First-principles data

trigonal Rb$_{2}$PdC$_{2}$ (P$\bar{3}$m1) was studied in HSE06, where its theoretical lowest direct band-gap energy E$_{dir}$ equals 2.388 eV. In the lab, it shows a smallest direct gap of 2.77 eV (powder, diffuse reflectance). Li2TaSbO6 (R-3) was studied in PBEsol, where its theoretical lowest direct band-gap energy E$_{dir}$ equals 3.418 eV. Within revPBE, a (11$\bar{2}$0) slab of trigonal ordered Ga$_{0.5}$Al$_{0.5}$N (P3m1) (6.3 Å film) is found to have a theoretical lowest direct band-gap energy E$_{dir}$ of 2.406 eV. Within r²SCAN+D3(BJ), a (10$\bar{1}$0) slab of AlN (10.8 Å film) is found to have a theoretical lowest direct band-gap energy E$_{dir}$ of 3.261 eV. Experiment gives bulk AlN (adamantine, P63mc) a band gap of 6.2 eV (300 K). Within GLLB-SC, ZnTe (F-43m) is found to have a theoretical lowest direct band-gap energy E$_{dir}$ of 2.102 eV. Measurements on it find a band gap of 2.26 eV (cubic, 300 K). Within LDA, a (100) slab of tetragonal MgSb$_{2}$O$_{6}$ (P4$_{2}$/mnm) (9.5 Å film) is found to have a theoretical lowest direct band-gap energy E$_{dir}$ of 1.753 eV. In the lab, bulk MgSb2O6 (P42/mnm) shows an optical gap of 4.3 eV (powder, optical). Within HSE06@PBE, a (100) slab of orthorhombic ordered Si$_{0.5}$Ge$_{0.5}$ (Pmna) (7.9 Å film, hydrogen-capped) is found to have a theoretical lowest direct band-gap energy E$_{dir}$ of 1.760 eV. Within PBEsol, Li4SrP2 (R-3m) is found to have a theoretical lowest direct band-gap energy E$_{dir}$ of 1.726 eV.